First-principles data

| compound | space group | functional | volume per atom [Å³/atom] | lab value |
|---|---|---|---|---|
| UN2 | Fm-3m | r2SCAN | 12.2 | volume 12.40 Å³/atom (diffraction) |
| hafnium(IV) nitride | Pnma | r2SCAN | 11.5 | Hf3N4 (I-43d): volume 10.75 Å³/atom (diffraction) |
| CdI2-type SiS2 | P-3m1 | HSE06+D3 | 17.2 | SiS2 (I-42d): volume 21.34 Å³/atom (diffraction) |
| Ba₂Nb₂O₁₀Te | Pbca | r2SCANh | 15.0 | volume 14.90 Å³/atom (diffraction) |
| B1 scandium monosulfide | - | r2SCAN | 17.7 | volume 17.23 Å³/atom (diffraction) |
| Al₂Si₂Sr | P-3m1 | r2SCAN | 22.6 | - |
| CaPt₂Y₃ | Pmc2₁ | r2SCAN+rVV10 | 25.1 | - |
| SrHgS2 | R-3m | HSE06 | 34.2 | - |
| zinc cyanamide | P4₂/mmc | HSE06 | 19.6 | ZnCN2 (I-42d): volume 13.16 Å³/atom (293 K, diffraction) |
| Dy2Pd2Ga | C2/c | r2SCAN | 20.3 | - |
| delafossite copper indium oxide | - | HSE06 | 13.7 | volume 13.60 Å³/atom (diffraction) |
| LaN₃Ta | P2₁/c | r2SCAN | 13.7 | - |
| ordered In₀.₇₅Al₀.₂₅P | P-43m | HSE06 | 24.3 | - |
| BiCaO₅Ta | Pbca | r2SCAN | 14.3 | - |
| MgP₂Sn | I-42d | r2SCAN | 25.0 | - |
| barium zinc tantalate | P-3m1 | r2SCANh | 13.7 | - |
| CuLaO₈W₂ | P-1 | HSE06 | 13.7 | volume 13.50 Å³/atom (diffraction) |
| C₂Hf₃N | Immm | r2SCAN | 12.2 | - |
| Ag2Ga2TeS3 | C2 | r2SCAN | 23.5 | - |
| AuCs₃Si₄ | Pmmn | r2SCAN | 35.5 | - |
| ordered Cs₀.₇₅K₀.₂₅S | Pmm2 | r2SCAN+rVV10 | 39.5 | - |
| PrAg2In | Fm-3m | r2SCAN | 22.6 | volume 22.13 Å³/atom (diffraction) |
| MgCd3Se4 | I-42m | r2SCAN | 28.2 | - |
| delta-Ni₃Sb | - | r2SCAN | 12.5 | volume 13.02 Å³/atom (diffraction) |